According to DFT-PBEsol, a neutral Nb-on-Ti antisite (site 2 of 2) in Ti4NbN5 (R-3m) (40-atom cell) has a density of states within about 0.4 eV of the Fermi level of 0.407 states/eV per atom.

At the DFT (LDA) level, a sheet of CdTiCl6 (C2, #5) (number of layers: 1) shows an ionization potential of 8.0 eV.

At the MACE-MPA-0 (machine-learned potential) level, Ti2Co3GeSi3 (Amm2, #38) shows a shear modulus (Hill average) of 36.68 GPa, a Young's modulus (Hill average) of 102.2 GPa, a Poisson's ratio (Hill average) of 0.393, a longitudinal speed of sound in a polycrystal of 5.878 km/s, a transverse speed of sound in a polycrystal of 2.465 km/s and an elastic Debye temperature of 351.9 K.

According to SevenNet-l3i5+D3(BJ) (machine-learned potential), 2H-PbI2 has a volume of 42 Å³ per atom. In experiments on it, the volume is 41.79 Å³/atom (diffraction).

At the PET-OMAD-S (machine-learned potential) level, a sheet of Hf2Zr2Se3S5 shows an energy of mixing from HfZrSe4 and HfZrS4 as such sheets of -0.222 meV/atom.

At the DFT-PBEsol level, the (001) surface of TiPtSi (Pnma) (14.7 Å film) shows a work function of 4.3 eV.

At the PBE+D3(BJ) level, a sheet of 6R-TaS2 (R3m, #160) (3 monolayers) shows a density of states within about 0.2 eV of the Fermi level of 0.526 states/eV per atom.

At the DFT-r2SCAN level, Sn4Ge3 (C2/m, #12) shows a calculated band gap of 0.0 eV.

At the PW91 level, a (001) film of TaAl12 (thickness ≈ 8 Å, Ti substituted for the outermost Al) shows a spin polarisation near the Fermi level of 17.32 % and a largest spin moment on one atom of 0.473 μB.

At the optB88-vdW level, 3R-MoSe2 (R3m, #160) shows a calculated smallest direct gap of 1.465 eV. Measurements on MoSe2 (P63/mmc) find a smallest direct gap of 1.57 eV (300 K, A exciton transition energy, exciton binding not added).

According to DFT-PBEsol, an O dopant on a F site (OF) (site 3 of 3) in CdMg3F8 (C2/m, #12) (O doping level: 6.25%) has a net spin moment of the cell of 1 μB and a largest spin moment on one atom of 0.720 μB.

At the r²SCAN+rVV10 level, the (11-20) surface of MgZn3O4 (P3m1, #156) (6.6 Å thick) shows a surface energy of 1.4 J/m².

According to DFT-r2SCAN, an In dopant on a Sn site (InSn) in SnGeO4 (P-42_1m, #113) (1/4 substitution) has a lattice constant a of 4.609 Å, a lattice constant c of 6.130 Å, a mean distance from the doped site to its 6 nearest neighbours of 2.119 Å and a change in volume per atom of 1.364 %.

According to CHGNet 0.3.0 (machine-learned potential), the (11-20) surface of In2GaAlN4 (P3m1) (8.4 Å film) has a surface energy of 0.7 J/m².

At the DFT-PBE level, the (010) surface of Al3P2As (Imm2, #44) (11.8 Å thick) shows an ionization potential of 5.4 eV.

At the DFT-PBEsol level, a sheet of Pb4Se3S shows an ionization potential of 4.4 eV.

According to DFT-PBEsol, the (10-10) surface of MoP (P63/mmc) (5.5 Å film) has a surface energy of 1.8 J/m².

According to HSEsol, the (11-20) surface of Ga2BSbAs2 (P3m1) (9.7 Å film) has a calculated smallest direct gap of 1.433 eV.

At the mBJ level, a neutral Al vacancy (4-fold site) in Al2NP (P3m1) (36-atom cell) (remark: doubtful) shows a net spin moment of the cell of 1 μB.

According to r²SCAN+rVV10, a Mn dopant on a Ni site (MnNi) (site 2 of 2) in CoNi3Si8 (P4/mmm, #123) (1/12 substitution) (remark: doubtful: it includes the strain energy of another functional's geometry) has a substitution energy of 0.3 eV.

At the PW91 level, the (100) surface of GePb2 (I-4m2, #119) (9.3 Å thick) shows a work function of 3.7 eV.

At the DFT-r2SCAN level, Cd4S2TeSe (Pm, #6) shows a density of 5.245 g/cm³, a mean distance to the nearest neighbour of 2.599 Å, a lattice constant a of 6.076 Å, a lattice constant b of 4.327 Å, a lattice constant c of 8.674 Å and a β of the conventional cell of 90.03 °.

At the DFT-PBEsol level, BaPb2Zn3O6 (C2, #5) (remark: doubtful) shows a mean electron effective mass of 0.81 electron masses.

According to r²SCAN+D4, a sheet of InGa3Se4 (P2_1/m, #11) (3 monolayers) has a cleavage energy of 0.2 J/m².

According to DFT-PBEsol, a neutral W-site vacancy (VW) in WMo3N4 (P-3m1, #164) (32-atom cell, chemical potentials of the pure elements) has a formation energy of -0.4 eV.

At the DFT-HSE06 level, substitutional Si (SiC) in a sheet of C (1/32 substitution) (remark: doubtful) shows an electron affinity of 4.4 eV.

At the DFT-PBEsol level, a Sb dopant on a Se site (SbSe) (site 3 of 5) in TeSe5 (P1, #1) (1/25 substitution) shows a substitution energy of -0.1 eV.

According to DFT-PBEsol, Ga3Al5N8 (P3m1) has a lattice constant a of 3.138 Å and a lattice constant c of 20.27 Å.

According to HSE06@PBE, the (110) surface of beta-GaAlO3 (5.8 Å thick) has an electron affinity of 3.6 eV.

According to DFT-PBEsol, the (010) surface of MgSiP2 (Pna2_1, #33) (8.1 Å thick) (remark: doubtful: it includes the strain energy of another functional's geometry) has a surface energy of 0.7 J/m².

According to DFT-PBE, Nb substituting for Re in BaReO3 (Pm-3m) (25% Nb) has a density of states within about 0.4 eV of the Fermi level of 0.475 states/eV per atom.

According to DFT-PBEsol, a (010) film of ScInN2 (thickness ≈ 9 Å, Y substituted for the outermost Sc) has an ionization potential of 3.5 eV.